Simulation summary

* BaSr2Al4O9 in R-3m: LDA (remark: doubtful: it includes the strain energy of another functional's geometry) ΔHf -3.22 eV atom⁻¹
* MgCd5S4Se2 in Cm: r2SCAN atomic volume 26.1 Å3/atom
* ZrTeHBr in R3m: SevenNet-0+D3(BJ) (machine-learned potential) frequency of the lowest Γ-point optical mode (negative values denote imaginary frequencies) 65.65 cm^-1
* YRhAu2 in P4/mmm: r2SCAN atomic volume 18.1 Å3/atom
* MgCdZn2Te3S in Cm: r2SCAN density 4.934 g/cm^3, ⟨dNN⟩ 2.551 Å, lattice parameter a 14.28 Å, lattice parameter b 4.316 Å, c lattice constant 7.576 Å, ∠(a, c) of the conventional cell 100.3 degrees
* Ni2Ga2Sn in P-3m1, -3% biaxial strain in the (0001) plane: r²SCAN+SOC atomic volume 14.7 Å3/atom
* SrOs2O6 in P-31m: HSE06 atomic volume 14.0 Å3/atom
* Cu2B2S3Se in C2, -1% biaxial strain in the (001) plane: PBEsol atomic volume 14.2 Å3/atom
* Nb2WSi6 in C222: OFR2 (remark: doubtful: it includes the strain energy of another functional's geometry) ΔHf -0.43 eV atom⁻¹
* WVS3Se in P3m1, +1% biaxial strain in the (0001) plane: HSE06+D3(BJ) atomic volume 17.3 Å3/atom
* Ag2InAlTe2Se2 in P1: r2SCAN frequency of the lowest Γ-point optical mode (negative values denote imaginary frequencies) 28.55 cm^-1
* Mo2WMn6Pt3 in C2/m: PBEsol N(E) within ~0.4 eV of EF 0.900 states/eV per atom, spin polarization near the Fermi level -22.95 %, arithmetic mean of the Voigt and Reuss shear moduli 149.1 GPa, polycrystalline Young's modulus (Hill) 378.2 GPa, highest Gamma-point phonon wavenumber of the calculated cell 267.6 cm^-1, maximum site-projected spin moment 1.177 μ_B
* CdHgZn2S4 in R3m: SevenNet-0 (machine-learned potential) atomic volume 23.3 Å3/atom
* SrSnP in P4/nmm: rVV10 atomic volume 29.2 Å3/atom
* marcasite-type NiSe2 in Pnnm: PBEsol N(E) within ~0.2 eV of EF 0.591 states/eV per atom
* dreyerite (bismuth vanadate), -1.6% biaxial strain in the (001) plane: MACE-MPA-0 (machine-learned potential) atomic volume 14.5 Å3/atom; vs experimental value: unstrained BiVO4 (I41/amd): volume = 14.63 Å³/atom (diffraction)